First-principles data

Within optB86b-vdW, ZnY2Te (Cmcm) is found to have a formation energy of -0.9 eV per atom.
Within r²SCANh, Zn3HgS4 (Pmn21) is found to have a calculated least direct gap of 2.39 eV, a calculated band gap with spin-orbit coupling of 2.39 eV, a density of 5.20 g/cm³ and an energy above competing phases of 14 meV/atom.
SnCsSe3 (P-1) was studied in phonons at Γ and the response to a field (r²SCAN+rVV10), where its static permittivity, as AMSET was given it equals 10.1 and its polar phonon's effective energy equals 15 meV.
GaCo4Fe7 (P-1) was studied in r²SCAN+DMFT at 600 K with a fixed double counting, where its daylight transmittance of a metal's 10 nm film by DMFT equals 20 %, its paramagnet's gap in DMFT's optics equals 0.0 eV, its weight of the conductivity under 0.5 eV by DMFT, as a share of the bands' equals 66 %, its absorption coefficient at 5000 nm by DMFT equals 33.5 per μm, its reflectance at 5000 nm by DMFT equals 86 % and its solar absorptance of a flat surface by DMFT equals 31.9 %.
ZnCa2N2 (I4/mmm) was studied in r²SCAN, where its calculated least direct gap equals 1.37 eV. Experiment gives it a smallest direct gap of 1.9 eV (crystalline ZnCa2N2, powder).
chalcopyrite cadmium silicon diarsenide (I-42d) (temperature: 300) was studied in Boltzmann equation in PBEsol, where its mean lattice thermal conductivity at 300 K by the Boltzmann equation in PBEsol equals 6.42 W/(m K), its lattice thermal conductivity in its worst direction at 300 K by the Boltzmann equation in PBEsol equals 5.89 W/(m K), its ratio of the best direction's lattice thermal conductivity to the worst's at 300 K by the Boltzmann equation in PBEsol equals 1.14, its mean width of the phonons, as a share of their frequency, at 300 K by the Boltzmann equation in PBEsol equals 1.16 % and its share of the lattice thermal conductivity that is tunnelling between modes at 300 K by the Boltzmann equation in PBEsol equals 1.73 %.
Li2PtO2 (Immm) was studied in r²SCAN, where its magnetic moment equals 0.0 μB per atom.
Zr2P (P-62m) was studied in r²SCAN, where its calculated band gap equals 0.0 eV.
Within Boltzmann equation in r²SCAN, NaSbTeO6 (P-31c) is found to have a share of the lattice thermal conductivity that is tunnelling between modes at 300 K by the Boltzmann equation in r2SCAN of 1.80 %, a ratio of the best direction's lattice thermal conductivity to the worst's at 300 K by the Boltzmann equation in r2SCAN of 10.15, a lattice thermal conductivity in its worst direction at 300 K by the Boltzmann equation in r2SCAN of 1.78 W/(m K), a mean width of the phonons, as a share of their frequency, in r2SCAN at 300 K of 1.3 % and a mean lattice thermal conductivity in r2SCAN at 300 K of 12.61 W/(m K).
Within GGA-PBEsol, the (100) surface of Mo5Ge3 (I4/mcm) is found to have a surface energy of 1.9 J/m².
Ta2Ca4O9 (P21/c) was studied in HSE06, where its magnetic moment equals 0.0 μB per atom.
Within r²SCAN, Ga3Ca3N5 (P-1) is found to have a calculated band gap of 2.2 eV.